USnTe (P4/nmm): theory against experiment

Density. Calculations give 10.32 g/cm³ with GGA-PBEsol and 9.47 g/cm³ with r2SCAN+rVV10. Measurements give 9.7 g/cm³ (tetragonal, calculated from X-ray cell).

Volume. Calculations give 25.97 Å³/atom with GGA-PBEsol and 28.3 Å³/atom with r2SCAN+rVV10. Measurements give 27.61 Å³/atom (diffraction).